| compound | symmetry | case | theory | remark | result | experiment |
|---|---|---|---|---|---|---|
| Mn2FeAl8 | Cmcm | double counting: fixed, bands: r2scan, kelvin: 600 | r2SCAN+DMFT at 600 K with a fixed double counting, paramagnetic | - | energy gap from paramagnetic DMFT 0.0 eV; m*/m_band (DMFT) 1.46; Sommerfeld coefficient γ per formula unit from DMFT 27.7 mJ/(mol K²); DMFT local moment m_loc on long timescales 0.54 μ_B; maximum DMFT instantaneous local moment √⟨m_z²⟩ 1.95 μ_B | - |
| Au5O(BO3) | C2/c | - | r²SCAN | - | volume per atom 15.7 Å³ per atom | - |
| Ga2MoO6 | Pbcn | - | r²SCAN | - | volume per atom 10.5 Å³ per atom | - |
| LiAl(CN2)2 | Pbcn | - | r²SCAN | - | shear modulus 48 GPa; modulus of elasticity 125 GPa | - |
| AlMo5O9 | P2/c | - | r2SCAN+U | - | volume per atom 11.1 Å³ per atom | - |
| Ga3VO6 | Cm | - | r2SCAN+U | - | magnetic moment 0.00 μB/atom | - |
| Ag3F8 | P2_1/c | - | r2SCAN+rVV10 | - | mass per unit volume 5.54 g cm⁻³; ΔE vs. competing phases -11 meV atom⁻¹; cohesive energy 2.73 eV/atom | - |
| Cu3VO5 | P2/m | - | r2SCAN+U | the magnetic order is undecided | magnetic moment 0.11 μB/atom | - |
| sulfuryl fluoride | Fmm2 | - | r2SCAN+rVV10 | - | mass per unit volume 2.48 g cm⁻³; ΔE vs. competing phases -81 meV atom⁻¹; cohesive energy 3.78 eV/atom | - |
| TaCr2Al | Fm-3m | - | r²SCAN | - | magnetic moment 1.00 μB/atom | - |
| TiFe | Pm-3m | - | the RPA on formation and cohesion (on r2SCAN's orbitals) | from hcp Ti | RPA-calculated E_form -0.36 eV/atom | formation enthalpy -45 kJ/mol (at 298 K, by solution calorimetry) |
| TiSeF8 | Pna2_1 | - | r2SCAN+rVV10 | - | mass per unit volume 3.29 g cm⁻³; ΔE vs. competing phases -3 meV atom⁻¹; cohesive energy 4.22 eV/atom | - |
| Cs3MnCl5 | I4/mcm | - | r2SCAN+U | - | volume per atom 35.4 Å³ per atom | - |
| TiMn2Rh | P4mm | - | r²SCAN | - | maximum local magnetic moment 3.92 μ_B; μ_0M_s 0.42 T; unsigned degree of spin polarisation at E_F 9 %; energy by which FM order is favored over the best competing order -207 meV per magnetic atom | - |
| Tm2S3 | Pnma | - | r2SCANh | 4f levels left out | calculated direct gap E_g^dir 1.47 eV | - |
| Ti4Mn5FeSi2 | P2/m | double counting: fixed, bands: pbesol, kelvin: 600 | PBEsol+DMFT at 600 K with a fixed double counting, paramagnetic | - | energy gap from paramagnetic DMFT 0.0 eV; m*/m_band (DMFT) 2.11; Sommerfeld coefficient γ per formula unit from DMFT 89.3 mJ/(mol K²); largest screened local moment along one axis from paramagnetic DMFT 1.05 μ_B; maximum DMFT instantaneous local moment √⟨m_z²⟩ 2.28 μ_B | - |
| CsSrBr3 | Pnma | - | r²SCAN | - | volume per atom 41.1 Å³ per atom | - |
| YNiCoO4 | P2_1/m | - | r2SCAN+U | - | magnetic moment 0.00 μB/atom | - |
| AgGeSb2 | P2_1/m | - | r2SCAN+rVV10 | - | calculated E_gap 0.00 eV | - |
| Eu3Cu2Se4 | P-3m1 | - | r²SCAN | the magnetic order is undecided | maximum local magnetic moment 6.86 μ_B; μ_0M_s 1.12 T; unsigned degree of spin polarisation at E_F 100 %; energy by which FM order is favored over the best competing order 0.0 meV per magnetic atom | - |
| Cu3O4 | P2_1/c | - | r2SCAN+U | - | calculated E_gap 0.50 eV | - |
| Zr2WRe3 | P6_3/mmc | - | r²SCAN | - | volume per atom 17.7 Å³ per atom | - |
| InGaSb4 | R3m | - | r2SCAN+rVV10 | without spin-orbit coupling | calculated E_gap 0.09 eV | - |
| HfTiMoAu | P4/nmm | - | r²SCAN | - | mass per unit volume 12.28 g cm⁻³; ΔE vs. competing phases 15 meV atom⁻¹; cohesive energy 5.39 eV/atom; density of states at the Fermi level 0.73 per eV per atom | - |